Calculated properties

orthorhombic V2CrCN2 (Fmmm, orthorhombic) (biaxially strained by -1% in the (001) plane) was studied in HSE, where its net moment equals 0.16 μB/atom.

Within HISS, triclinic copper vanadium oxide CuV2O6 (P-1, triclinic) (+2% [001] uniaxial strain) is found to have a net moment of 0.11 μB/atom.

Within LDA, rhombohedral intermetallic Ca2Co3Zn (R-3m, rhombohedral) (constrained to the Ca2Rh3Zn lattice) is found to have a net moment of 0.53 μB/atom.

monoclinic intermetallic FeCu2 (P21/m, monoclinic) (sheared by +4.5% between the [100] and [010] axes) was studied in r²SCAN (remark: not the ground state), where its net moment equals 0.00 μB/atom.

Within TPSS, α-CrSr2O4 (I4/mmm, tetragonal) is found to have a net moment of 0.29 μB/atom.

monoclinic intermetallic CoAu5 (C2/m, monoclinic) was studied in r²SCAN, where its net moment equals 0.35 μB/atom.

Mn2Hg3Se2Te3 (C2/m) was studied in LDA, where its net moment equals 0.59 μB/atom.

tetragonal FeSbO4 (I41/a, tetragonal) (at a pressure of 6 GPa) was studied in GGA-PBEsol, where its net moment equals 0.82 μB/atom.

tetragonal intermetallic Co4Pt3 (I4/mmm, tetragonal) was studied in r²SCAN, where its net moment equals 1.27 μB/atom.

trigonal VHf2SSe5 (P3m1, trigonal) was studied in TM, where its net moment equals 0.12 μB/atom.

trigonal lithium manganese oxide Li14Mn2O9 (P-3, trigonal) (biaxially strained by +3% in the (0001) plane) was studied in r2SCAN+rVV10, where its net moment equals 0.40 μB/atom.

rhombohedral NiBaTe2O8 (R-3, rhombohedral) (uud state) was studied in HLE16, where its net moment equals 0.06 μB/atom.

Within r2SCAN+SOC, tetragonal intermetallic Os4FeGa5 (P4/mmm, tetragonal) (biaxially strained by +1.6% in the (110) plane) is found to have a net moment of 0.22 μB/atom.

rhombohedral ZrFeBiSrO6 (R3, rhombohedral) was studied in MS2 (remark: not the ground state), where its net moment equals 0.10 μB/atom.

Within rev-vdW-DF2, Mo3MnSe8 (R-3m) is found to have a net moment of 0.13 μB/atom.

Within GGA-PBEsol, orthorhombic magnesium nickel oxide MgNiO2 (Pmmm, orthorhombic) is found to have a net moment of 0.00 μB/atom.

Within MVS, CuP2MoSe6 (C2) is found to have a net moment of 0.30 μB/atom.

orthorhombic intermetallic WCo5 (Cmmm, orthorhombic) (+2.4% biaxial strain in (001), no Poisson relaxation) was studied in GGA-PBEsol, where its net moment equals 0.75 μB/atom.

Within MS1, tetragonal intermetallic MnReIr8 (P4/m, tetragonal) (ferromagnetic alignment) is found to have a net moment of 0.29 μB/atom.

Ru2CoPt4Cu (P4/mmm) (-1.5% biaxial strain in the (001) plane) was studied in rVV10, where its net moment equals 0.55 μB/atom.

tetragonal U2PN2 (I4/mmm, tetragonal) was studied in HSE, where its net moment equals 0.60 μB/atom.

Within EV93, orthorhombic intermetallic MnFe8Pt2Pd (Amm2, orthorhombic) (remark: not the ground state) is found to have a net moment of 2.26 μB/atom.

Within TM, triclinic vanadium silver oxide V2AgO6 (P-1, triclinic) is found to have a net moment of 0.11 μB/atom.

Within vdW-DF-C09, cubic perovskite BaRuO3 (Pm-3m) is found to have a net moment of 0.29 μB/atom. In the lab, BaRuO3 (Pm-3m) shows a saturation moment per atom of 0.16 μB (3C cubic perovskite).

tetragonal indium rhodium cobalt carbide InRhCo2C (P4/mmm, tetragonal) (constrained to the MgRhCo2C lattice) was studied in LDA, where its net moment equals 0.00 μB/atom.

FeCo4Mn (P6/mmm) was studied in r²SCAN, where its net moment equals 2.27 μB/atom.

trigonal intermetallic Co3Ag4Cu5 (P3m1, trigonal) was studied in r2SCAN+rVV10, where its net moment equals 0.46 μB/atom.

Within N12, tetragonal intermetallic MnNi6Zn (P4/mmm, tetragonal) is found to have a net moment of 0.65 μB/atom.

trigonal intermetallic Fe7SnAl4 (P-3m1, trigonal) was studied in OFR2, where its net moment equals 1.10 μB/atom.

tetragonal intermetallic Y2FeAu (P4/mmm, tetragonal) was studied in GGA-PBEsol (remark: doubtful), where its net moment equals 0.25 μB/atom.

Within r²SCAN, cubic intermetallic MnRuFeAl (F-43m, cubic) (remark: not the ground state) is found to have a net moment of 1.53 μB/atom.

Within WC, rhombohedral cobalt chromium gallium oxide Co2CrGaO6 (R3, rhombohedral) (+1.6% biaxial strain in (0001), no Poisson relaxation) is found to have a net moment of 0.30 μB/atom.